DFT results

[PBEsol] fcc W: average volume per atom = 16 Å^3/atom; vs measured: W (Im-3m): volume = 15.85 Å³/atom (diffraction)
[LDA] rock-salt InSe in Fm-3m: average volume per atom = 24 Å^3/atom
[PET-OMat-S+D3(BJ) (machine-learned potential)] TaVO5 in #107, pressurized to 10 GPa: average volume per atom = 16 Å^3/atom; vs measured: TaVO5 (Pnma) at ambient pressure: volume = 16.19 Å³/atom (diffraction)
[EAM (force field)] FePd3Ni3Al in #115: average volume per atom = 13 Å^3/atom
[PBEsol] CuCo2O2S2 in Imma, -0.5% uniaxial strain along [001]: average volume per atom = 12 Å^3/atom
[PBEsol] RuNiSi4 in #166, pressurized to 2.5 GPa: average volume per atom = 14 Å^3/atom
[r2SCAN] GeSi3 in Pmn21: average volume per atom = 21 Å^3/atom
[PBE] PbO in Fm-3m: average volume per atom = 18 Å^3/atom; vs measured: PbO (P4/nmm): volume = 19.63 Å³/atom (78 K, diffraction)